Lattice constant c: calculated and measured

KCu4Se3 (P4/mmm): calculated: DFT (r2SCAN) 9.86 Å; DFT (PBEsol) 9.734 Å | experiment: 9.72 Å
BaNd2ZnO5 (I4/mcm): calculated: DFT (r2SCAN) 11.56 Å; DFT (PBE) 11.67 Å; BLYP 11.82 Å; hybrid DFT (HSE06) 11.56 Å; DFT-LDA 11.37 Å; HSEsol 11.44 Å; revPBE 11.76 Å; PBE0 11.56 Å | experiment: 11.542 Å (300 K, neutron and synchrotron X-ray powder diffraction); 11.546 Å (tetragonal, x-ray powder Rietveld refinement); 11.548 Å (diffraction); 11.537 Å
layered perovskite KLaTiO4: calculated: DFT (PBEsol) 13.41 Å; DFT (r2SCAN) 13.49 Å | experiment: 13.47 Å (298 K, diffraction)
CePt5 (P6/mmm): calculated: DFT (PBEsol) 4.372 Å | experiment: 4.379 Å (diffraction); 4.38 Å (quoted from Pearson's handbooks); 4.385 Å (D2d)
CaSi2 (I41/amd): calculated: DFT (r2SCAN) 13.52 Å; DFT (PBEsol) 13.47 Å; DFT (PBE) 13.53 Å | experiment: 13.52 Å; 13.53 Å (α-ThSi2 type)
Cu2CoSnS4 (I-42m): calculated: DFT (PBE) 10.73 Å; DFT (PBEsol) 10.49 Å; hybrid DFT (HSE06) 10.88 Å; DFT-LDA 10.35 Å; vdW-DF2 11.11 Å; r2SCANh 10.78 Å; revPBE 10.86 Å; HSEsol 10.72 Å | experiment: 10.805 Å (stannite, 300 K); 10.789 Å (diffraction)
matlockite-type PbBrF: calculated: rev-vdW-DF2 7.614 Å; vdW-DF3-opt2 7.571 Å; DFT (PBEsol) 7.545 Å; PBE0 7.939 Å; DFT (PBE) 8.33 Å; DFT (r2SCAN) 7.733 Å; DFT-LDA 7.382 Å; hybrid DFT (HSE06) 8.049 Å | experiment: 7.605 Å (tetragonal); 7.61 Å (E0_1 type)
Na2O2 (P-62m): calculated: BLYP 4.547 Å; DFT (r2SCAN) 4.435 Å; revPBE+D3 4.442 Å; SCAN 4.405 Å; PBE0 4.451 Å; DFT-LDA 4.328 Å; optB88-vdW 4.464 Å; vdW-DF2 4.533 Å | experiment: 4.47 Å (hexagonal); 4.46 Å (diffraction)
β-MoB2: calculated: DFT (PBE) 20.95 Å; DFT (PBEsol) 20.8 Å; DFT (r2SCAN) 20.88 Å | experiment: 20.94 Å (powder XRD); 20.886 Å (powder, 300 K, X-ray diffraction); 20.971 Å
Bi8Se9 (R-3m): calculated: r2SCAN+D3(BJ) 99.91 Å | experiment: 97.1 Å; 97.4 Å (single crystal)
SrPt5 (P6/mmm): calculated: DFT (PBEsol) 4.348 Å; DFT (PBE) 4.404 Å; DFT (r2SCAN) 4.359 Å | experiment: 4.364 Å (Cu5Ca type, X-ray diffraction); 4.37 Å (quoted from Pearson's handbooks)
dhcp FeH (P63/mmc): calculated: DFT (r2SCAN) 9.101 Å | experiment: 8.77 Å (ε' (dhcp), 90 K, neutron diffraction Rietveld)
Gd2O2Se (P-3m1): calculated: DFT (PBEsol) 6.814 Å; DFT (PBE) 6.913 Å | experiment: 6.883 Å (single crystal, single-crystal diffraction); 6.92 Å (single crystal, 300 K, single-crystal X-ray diffraction); 6.854 Å (hexagonal La2O3 type)
3R beta-CuCNS: calculated: hybrid DFT (HSE06) 16.42 Å | experiment: 16.449 Å (3-layer polytype, powder X-ray diffraction); 16.453 Å (β, 3R, single crystal, X-ray diffraction)
K2NiF4-type Rb2MnF4: calculated: DFT (r2SCAN) 13.84 Å; DFT (PBEsol) 13.73 Å; hybrid DFT (HSE06) 13.94 Å | experiment: 13.888 Å (K2NiF4 type, single crystal, 300 K, X-ray diffraction); 13.92 Å (K2NiF4 type, single crystal, 300 K, X-ray diffraction); 13.77 Å (tetragonal K2NiF4 type)
hexagonal CdSe: calculated: revPBE+D3 7.039 Å; DFT (PBE) 7.154 Å; hybrid DFT (HSE06) 7.088 Å; BLYP 7.306 Å; DFT-LDA 6.951 Å; DFT (r2SCAN) 7.083 Å; DFT (PBEsol) 7.03 Å; PBE0 7.082 Å | experiment: 7.02 Å (wurtzite); 7.002 Å (wurtzite)